tetragonal CaNd₂Ta₂N₆ (#139) / r²SCAN / shear modulus 79 GPa / modulus of elasticity 202 GPa
hexagonal CaPt₃Al₂(10-11) surface (#191) / r²SCAN / specific surface energy 1.6 J/m²
double perovskite Ca₂TiSiO₆ / r²SCAN / magnetization M 0.0 μB/atom
monoclinic TiNb₂C₂ (#15) / r²SCAN / mean atomic volume 13 Å^3/atom
rhombohedral TlBiTe₂ (thallium bismuth telluride) (#166) / AFQMC on cohesion (with the RPA's size correction) / AFQMC cohesive energy 2.78 eV atom⁻¹ / correlation fraction of the cohesive energy (E_coh^corr/E_coh) 74.3 %
tetragonal PuGa₅ (#139) / r²SCAN / E_form -0.3 eV atom⁻¹
rhombohedral Ti₂V₂C₃ (#166) / r²SCAN / shear modulus 152 GPa / modulus of elasticity 377 GPa
rhombohedral SbSiTe₃ (#148) / G0W0 with spin-orbit coupling / theoretical band gap 0.8 eV; vs observed: band gap = 0.6 eV (powder, optical absorption edge)
Sr3P6O6N8 (P-3) / diffusion Monte Carlo on cohesion (with LDA's fixed nodes, against r²SCAN) / DMC correction to the cohesive energy -0.02 eV atom⁻¹
monoclinic CdBiP(111) surface (#5) / r²SCAN+rVV10 / specific surface energy 0.5 J/m²
ceria (CeO₂) (#225) / HSE06 / theoretical minimum direct energy gap 3.78 eV / D_calc 7.28 g/cc; vs observed: smallest direct gap = 3.27 eV (cubic fluorite, powder, UV-vis absorption), density = 7.28 g/cm³ (cubic, theoretical density)
tetragonal Ta₂CoB₂(110) surface (#127) / r²SCAN / specific surface energy 3.4 J/m²
DyAl3 (R-3m) / r²SCAN / D_calc 5.27 g/cc / decomposition energy (negative if stable) -21 meV/atom / N(EF) 0.29 per eV per atom; vs observed: DyAl3 (phase not stated): density = 5.267 g/cm³ (X-ray density)
orthorhombic Cd₄BeTe₅ (#44) / HSE06 / theoretical minimum direct energy gap 1.83 eV
orthorhombic SnIrO₄ (#65) / r²SCAN / mean atomic volume 11 Å^3/atom
tetragonal AgMg₂AlSe₄ (#121) / DD-r²SCANH with spin-orbit coupling / theoretical band gap 3.5 eV